[HSE06] purple plague (AuAl2) [Fm-3m]: atomic volume = 18.2 Å³ per atom; vs expt.: volume 18.00 Å³/atom (diffraction)
[SevenNet-0 (machine-learned potential)] TiPtCu2 [Cmcm]: E_f = -0.48 eV atom⁻¹